First-principles data

HSE06 predicts that chlorine replacing tellurium in tetragonal Li₈N₂Te in I4₁md (1/4 substitution) (remark: doubtful: a missing or small moment may come from starting with too little spin, or none) has a computed largest energy gap near the Fermi level of 1.929 eV, a computed energy gap between occupied and unoccupied states of 0.000 eV, a net magnetic moment of the simulation cell (spin only) of 0.500 Bohr magnetons and a largest single-site spin moment (m_max) of 0.019 Bohr magnetons.

HSE06 predicts that the (10-11) surface of SrCa8Bi6 in R-3 (14.8 Å film) has a computed Eg (direct) of 0.856 eV.

r2SCAN predicts that the (100) surface of ScRuPtSn in I-4m2 (4.3 Å film) has a density of states within about 0.2 eV of the Fermi energy of 0.326 states/eV per atom.

BEEF-vdW predicts that rhombohedral BaCu in R3̄m has a density of states within about 0.4 eV of the Fermi energy of 0.794 states/eV per atom.

HSE06 gives a tetragonal Ni₄Cu₃(100) slab in I4/mmm (film thickness 4.9 Å) a magnetic moment per atom of 0.55 μB/atom.

HSE06 gives a tetragonal ScTi₄Ir₅(110) slab in P4/mmm (film thickness 8.3 Å) (remark: doubtful) a density of states within about 0.2 eV of the Fermi energy of 0.438 states/eV per atom.

HSE06 gives SrBi2ZrO6 in R3 a lattice parameter a of 6.042 Å and a lattice parameter c of 15.38 Å.

r2SCAN predicts that the (100) surface of TaVMo in P4/nmm (7.8 Å film) has a surface energy σ of 2.95 J m⁻².

LDA gives orthorhombic Ti₃Ru in Immm (remark: without LO-TO splitting) a top zone-centre optical mode of 295 cm⁻¹.

MS1 gives a trigonal La₂Pd₄InAl(101̄0) slab in P3̄m1 (film thickness 11.7 Å) (remark: doubtful: it includes the strain energy of another functional's geometry) a surface energy σ of 1.34 J m⁻².

Experimentally, PbSe0.5Te0.5 (alloy, Fm-3m) has a band gap of 0.3 eV (300 K, optical gap). HSEsol predicts that rhombohedral Pb₂SeTe in R3m has a computed band gap of 1.33 eV.

LDA gives the (11-20) surface of CsRbPtC2 in P3m1 (11.0 Å film) a computed Eg (direct) of 1.013 eV.

r2SCAN gives mercury replacing zinc (site 2 of 2) in hexagonal La₄Zn₃Si₅ in P6̄m2 (1/9 substitution) a density of states within about 0.4 eV of the Fermi energy of 0.433 states/eV per atom.

PBEsol predicts that Cs2Rb3CuSb2 in R3m has a formation enthalpy of -0.35 eV per atom.

HSE06 gives triclinic Bi₄Ta₂O₁₁ in P1̄ a computed largest energy gap near the Fermi level of 4.126 eV and a computed energy gap between occupied and unoccupied states of 4.126 eV.

PET-OMat-S (machine-learned potential) predicts that cubic Rh₃Ni in Pm3̄m has a shear modulus (VRH average) of 114.5 GPa, a Young's modulus (Voigt–Reuss–Hill average) of 294.9 GPa, a single-crystal elastic constant C11 of 333.9 GPa, a single-crystal elastic constant C12 of 179.5 GPa, a single-crystal elastic constant C44 of 149.2 GPa and a Poisson's ratio νH in the Hill approximation of 0.287.

PBEsol predicts that a neutral silicon vacancy (site 1 of 6) in rhombohedral SnSi₃C in R3m (40-site supercell, all Δμ = 0 relative to the elemental phases) has a defect formation energy of 1.89 eV.

HSE06 gives a neutral silver vacancy in tetragonal MgAgCu₂ in I4̄m2 (supercell of 32 atoms) a density of states within about 0.4 eV of the Fermi energy of 0.236 states/eV per atom.

PBEsol predicts that KTaN2 in I-42d (remark: without LO-TO splitting) has a top zone-centre optical mode of 1023 cm⁻¹.

PBEsol predicts that a monoclinic YSeO₃F(010) slab in P2₁/m (film thickness 3.5 Å) has a CBM depth below vacuum of 2.61 eV.

TM gives a monoclinic Mg₄PdBi(001) slab in C2/c (film thickness 5.3 Å) a WF of 3.92 eV.

HSE06 gives a neutral selenium vacancy (site 3 of 3) in a sheet of V₂Se₃ (supercell of 30 atoms) a computed largest energy gap near the Fermi level of 0.243 eV and a computed energy gap between occupied and unoccupied states of 0.243 eV.

r2SCAN gives trigonal Hf₃TiC₂S₂ in P3m1 a density of states within about 0.4 eV of the Fermi energy of 0.234 states/eV per atom.

PBEsol gives a neutral copper-on-chromium antisite defect in tetragonal CuZnCr₄S₈ in I4̄m2 (28-site supercell, all Δμ = 0 relative to the elemental phases) a defect formation energy of 2.00 eV.